Calculated properties

With DFT-r2SCAN, we obtain for La2RuAlO6 (space group Fm-3m) an enthalpy of formation of -2.92 eV/atom. Calculations on O₁₂ReW₃ (space group Im3̄m, no. 229) with PET-OMAD-S (machine-learned potential) yield a lowest optical-branch frequency at the BZ center (negative for an imaginary mode) of -48.40 cm⁻¹. With DFT-PBEsol, we obtain for Co₂Ga₂Hf (space group I4/mmm, no. 139) (uniaxial strain ∥ [001]: -1%) an average volume per atom of 14.1 Å^3/atom. With r2SCAN+D3(BJ), we obtain for ordered InTe₀.₅Se₀.₅ (space group P6₃mc, no. 186) a hole conductivity effective mass (directional harmonic mean) of 0.184 m_e, a Voigt–Reuss–Hill shear modulus of 13.37 GPa, a Hill Young's modulus E_H of 33.80 GPa, an elastic constant C11 of 60.50 GPa and an elastic constant C12 of 18.90 GPa. With DFT-PBEsol, we obtain for a sheet of InSe an in-plane ⟨Y_2D⟩ of 24.25 N/m. Calculations on InB3P4 (space group R3m) (at 3 GPa) with DFT-PBE yield an average volume per atom of 14.3 Å^3/atom. With RPBE+D3, we obtain for AgAuLi₂Sn₂ (space group P6̄m2, no. 187) an average volume per atom of 19.9 Å^3/atom. With DFT-PBE, we obtain for Co2NiAg (space group F-43m) (at 10 GPa) an average volume per atom of 12.1 Å^3/atom. Calculations on Co₃GeSi₂Zr₃ (space group P6̄2m, no. 189) with DFT-PBE yield an enthalpy of formation of -0.74 eV/atom. Calculations on MnTiO3 (space group R3c) (-3% biaxial strain in the (0001) plane) with DFT-PBE yield an average volume per atom of 10.5 Å^3/atom. In experiments on unstrained MnTiO3 (R-3), the volume is 10.89 Å³/atom (diffraction). With DFT (LDA), we obtain for ordered Sn₀.₅Ge₀.₅O₂ (space group Cmmm, no. 65) a lowest optical-branch frequency at the BZ center (negative for an imaginary mode) of 116.3 cm⁻¹. With DFT (LDA), we obtain for Li5PS4Cl2 (space group Amm2) (-0.75% uniaxial strain along [010]) a calculated minimum direct band gap of 2.595 eV. Calculations on Na₂O₆SbTa (space group Fm3̄m, no. 225) (at 12 GPa) with HSEsol yield a calculated band gap E_g of 5.47 eV. With DFT (LDA), we obtain for Al₆Co₂CuNiTi₂ (space group Pmm2, no. 25) (remark: doubtful: it includes the strain energy of another functional's geometry) an enthalpy of formation of -0.39 eV/atom. Calculations on HfLi₂O₆W (space group R3, no. 146) (uniaxial strain ∥ [0001]: +3.6%) with GLLB-SC yield a calculated minimum direct band gap of 5.129 eV. Calculations on CrO₅SiSr (space group C2/c, no. 15) with DFT-r2SCAN yield a largest on-site spin moment of 2.190 μB.